- zirconium aluminum bismuth nitride (Zr4AlBi2N2) in P6_3/mmc, #194: r²SCAN density ρ 7.88 g/cm³, energy relative to competing phases 96 meV/atom, cohesive energy 5.54 eV/atom, DOS at the Fermi level 0.34 per eV per atom
- NaCa4AlSn3Te4O24 in P312: r2SCAN+U, scaled to measurement Mn²⁺ luminescence energy from r2SCAN+U 2.44 eV
- bismuth telluride (BiTe2) in P-3m1, #164: r2SCAN+rVV10 volume 33.3 Å³ per atom
- TaWCN in Pmm2, #25: GGA-PBEsol modulus of rigidity 272 GPa, E 660 GPa
- LiCd8Be6AlTe16 in P-4, #81: r2SCAN+rVV10 modulus of rigidity 21 GPa, E 55 GPa
- NaInO2 in R-3m, interstitial H: a hydrogen-like model (on r2SCAN+rVV10's band mass) (remark: a hydrogen-like estimate) interstitial H donor level below the CBM (HSE06) 0.05 eV, deepest defect energy level above the VBM or below the CBM, whichever is closer (DFT-HSE06) 0.05 eV
- cobalt distannide (CoSn2) in I4/mcm, #140: r²SCAN max. atomic moment 0.59 μB, spontaneous magnetization 0.00 T, abs((N_↑ − N_↓)/(N_↑ + N_↓)) at EF 0.00 %, E(lowest non-FM order) − E(FM) -18.3 meV per magnetic atom
- cobalt aluminum oxide (CoAlO3) in C2/m, #12, (001) slab, no spin: r²SCAN surface energy γ 2.45 J/m^2
- Ga7Se10 in R32: r2SCAN+rVV10 volume 25.1 Å³ per atom
- Ag20Bi3TcF32 in I-4: r²SCAN formation enthalpy -1.54 eV/atom
- RbSc3Hf2N6 in P-3m1: r²SCAN formation enthalpy -1.86 eV/atom
- tin oxide (Sn7O8) in F-43m, #216: HSE calculated E_gap 2.28 eV
- Mg2SbN3 in C2/m, #12: r²SCAN formation enthalpy -0.53 eV/atom
- DyCuS2 in R-3m, P on S's site: r2SCAN, against HSE06's band edges (remark: 4f levels left out) acceptor level above the VBM 1.08 eV, deepest defect level measured from the nearest band edge 1.08 eV
- zinc hydroxyfluoride (Zn(OH)F) in P-3m1, #164: HSE06+D3 calculated smallest valence-to-conduction band separation at the same k-point 5.20 eV, density ρ 4.42 g/cm³, energy relative to competing phases 107 meV/atom
- intermetallic Ta2FeOsAl2 in P2_1/m, #11, (100) slab: r²SCAN surface energy γ 2.64 J/m^2
- Ca8W7TeO32 in P-4, #81: r²SCAN modulus of rigidity 38 GPa, E 100 GPa
- Ba7LaZn4W4O24 in P-43m, #215: r²SCAN (remark: the magnetic order is undecided) magnetic moment per atom 0.02 μB/atom
- gallium titanium oxide (Ga2Ti5O3) in R3m, #160: r²SCAN magnetic moment per atom 0.00 μB/atom
- Sc2GeSe4 in R-3m, #166, (0001) slab: r2SCAN+rVV10 surface energy γ 0.14 J/m^2
- copper(I) tetrabromoaluminate (CuAlBr4) in Pna2_1, #33, Se(Br) defect: r2SCAN+rVV10, against HSE06's band edges deepest defect level measured from the nearest band edge 1.90 eV, acceptor level above the VBM 1.90 eV, classical carrier capture barrier ΔEb 2.49 eV
- tantalum technetium germanide (Ta11TcGe24) in C2, #5: r²SCAN magnetic moment per atom 0.00 μB/atom
- K4B9C14N5 in R3, #146, (0001) slab: r²SCAN (remark: may be polar) surface energy γ 0.46 J/m^2
- Zn8Be23GeTe32 in P-42m, #111, (101) slab: r²SCAN surface energy γ 0.33 J/m^2
- strontium germanate (SrGeO3) in Pm-3m, #221: r²SCAN bulk modulus K 193 GPa [measured: bulk modulus = 194 GPa (powder X-ray diffraction in a diamond anvil cell)]
- potassium yttrium iridium oxide (K3YIr6O19) in R3, #146: r²SCAN calculated E_gap 0.00 eV
- LaDyO2Cl2 in P21/m, (001) surface: r2SCAN+rVV10 (remark: 4f levels left out) ionization energy 7.57 eV
- barium nickel cobalt oxide (BaNi7Co2O18) in C2/m, #12: r2SCAN+U+rVV10 surface energy weighted by Wulff facet area fractions 0.72 J/m^2, largest {hkl} Wulff area fraction 43 %, ECS flatness 3.53, elongation of the equilibrium morphology 1.06, energy of formation for a particle 5 nanometres in size -0.874 eV/atom
- BC2N in R3m, #160: r2SCAN+rVV10 density ρ 3.49 g/cm³, energy relative to competing phases 242 meV/atom, cohesive energy 7.09 eV/atom
- magnesium gallium aluminum oxide (MgGaAlO4) in Imma, #74: r²SCAN bulk modulus K 193 GPa
- silver indium selenide (AgInSe2) in R-3m, #166: r²SCAN calculated E_gap 0.00 eV [measured: AgInSe2 (I-42d): band gap = 1.19 eV (optical transmission edge)]
- Nb3C2O2 in R-3m, #166, (0001) slab: r²SCAN surface energy γ 0.08 J/m^2